First-principles data

Calculations on Ge1 O3 Sn1 in C2/m (+1.5% isotropic strain within the (001) plane) with PBE0@PBE yield a theoretical band gap of 2.03 eV.
With rSCAN, we obtain for ordered Si₀.₅Ge₀.₅ in Ama2 (shear strain of +4.5% between the [001] and [010] directions) a theoretical band gap of 0.39 eV. In experiments on Si0.5Ge0.5 (alloy, amorphous), the optical gap is 1.43 eV (film, hydrogenated a-Si,Ge:H, about 50 at.% Ge, magnetron sputtered, Tauc plot).
Calculations on wurtzite gallium phosphide with PBE yield a theoretical band gap of 1.28 eV. In experiments on GaP (P63mc), the band gap is 2.19 eV (nanostructure, film, 10 K, photoluminescence excitation).
With PBE, we obtain for Cr₂F₅ (chromium(II,III) fluoride) in C2/c (without spin polarization) a theoretical band gap of 0.00 eV.
With HSE06@PBE, we obtain for AlN in P63/mmc a theoretical band gap of 2.94 eV. Experimentally, AlN (wurtzite, P63mc) has a band gap of 6.2 eV (298 K).
Calculations on Al2 La3 O9 Ti1 in P4/mmm (+1% isotropic strain within the (001) plane) with PBE yield a theoretical band gap of 0.00 eV.
With GW (G0W0 from PBE), we obtain for ordered Ga₀.₂₅Al₀.₇₅N in P3m1 a theoretical band gap of 5.02 eV. Experiment gives Ga0.25Al0.75N (alloy, P63mc) a band gap of 5.2 eV (film, doped, 295 K, photoluminescence).
Calculations on Li1 O6 Rb1 Ta2 in Pmm2 with GW (G0W0 from PBE) yield a theoretical band gap of 3.47 eV.
Calculations on In₂O₃ (indium(III) oxide) in R3̄c (at 15 GPa) with revPBE yield a theoretical band gap of 1.71 eV. When In2O3 (corundum (α), R-3c) at ambient pressure is measured, the optical gap is 3.7 eV.
Calculations on Al1 Sb1 Zr6 in C2/m (biaxially strained by +2% in the (001) plane, cell otherwise fixed) with PBE yield a theoretical band gap of 0.00 eV.
With HSE06@PBE, we obtain for In3AlN4 in C2/m (-1% uniaxial strain along [010]) a theoretical band gap of 1.31 eV.
Calculations on CsRbGeI6 in F-43m with HSE03 yield a theoretical band gap of 0.00 eV.
With PBE, we obtain for Cu1 In2 P1 S2 in I4̄m2 (at 4.5 GPa) (remark: doubtful: the gap is so narrow that the bands may be crossed or inverted) a theoretical band gap of 0.12 eV.
With HSE06@PBE, we obtain for ordered Sn₀.₁₂₅Si₀.₈₇₅C in P3m1 (+1.5% [112̄0] uniaxial strain) a theoretical band gap of 1.37 eV.
Calculations on As4 Cd2 Nb1 Sb1 in Pmm2 with revTPSS yield a theoretical band gap of 0.00 eV.
Calculations on Sb2 Se1 Te2 in R3m with GW (G0W0 from PBEsol) yield a theoretical band gap of 0.19 eV. Experiment gives Sb2 Se1 Te2 (alloy, R-3m) a band gap of 0.24 eV (300 K, infrared transmission).